Calculated properties

GGA-PBEsol predicts that Ga2Te2S (Cc) has a conduction-band effective mass of 0.37 m_e.
SCAN gives MnAl5 (P-62m) (+1.5% equibiaxial strain in (0001)) an average in-plane normal stress (+ tensile, − compressive) of 4.131 GPa.
HSE predicts that rutile HfO2 (P42/mnm) (-1% biaxial strain in the (001) plane) has a computed minimum direct band gap of 5.699 eV. Measurements on unstrained HfO2 (monoclinic, P21/c) find a smallest direct gap of 5.61 eV (powder, 300 K, diffuse reflectance).
MACE-MPA-0 (machine-learned potential) predicts that Pb2HfZrO6 (R3) (remark: doubtful: it relaxed to a cell whose proportions differ from the given one's by over 8%) has an E_form of -2.6 eV atom⁻¹.